DFT results

crystal & space group & system & theory & remark & result & lab value \\
\hline
PbCl2-type barium iodide & - & - & HSE06 & - & lattice parameter a 8.931 angstrom; b-axis lattice constant 5.413 angstrom; c 10.785 angstrom & a = 8.922, b = 5.304, c = 10.695 Å (quoted from Brackett et al., on the paper's own axes) \\
CsErZnSe3 & Cmcm & - & B3LYP & 4f levels left out & calculated band gap E$_g$ 3.43 eV & optical gap = 2.56 eV (for the face normal to the 10.9 Å axis, at an unstated temperature, by optical absorption, on a single crystal) \\
rutile-type osmium dioxide & - & - & PET-MAD (a learned potential that was trained on r2SCAN), at its own relaxed structure and not DFT's & - & atomic volume 10.6 Å3/atom & volume = 10.75 Å³/atom (diffraction) \\
galena (PbS) & Fm-3m & on the r2SCAN+rVV10 structure & HSE06 & on the structure from r²SCAN+rVV10 & electronic part of the relative permittivity (ε$_{el}$) 13.4 & electronic permittivity = 17 (298 K) \\
alpha-zinc phosphide & - & - & HSE06 & - & Debye temperature θ$_D$ 362 K & Debye temperature = 320 K (tetragonal) \\
B2 nickel monoaluminide & #221 & - & vdW-DF-cx & - & formation enthalpy -0.66 eV/atom & formation enthalpy = -28.3 kcal/mol (CsCl type, 298 K) \\
CsCl-type GdRh & - & - & optB88-vdW & - & total magnetic moment per atom 3.50 μB per atom & GdRh (phase not stated): saturation moment per atom = 3.3 μB (4.2 K) \\
K3YF6 & P21/c & - & HSE06 & - & highest zone-centre mode frequency (LO/TO splitting included) 463 cm^-1 & - \\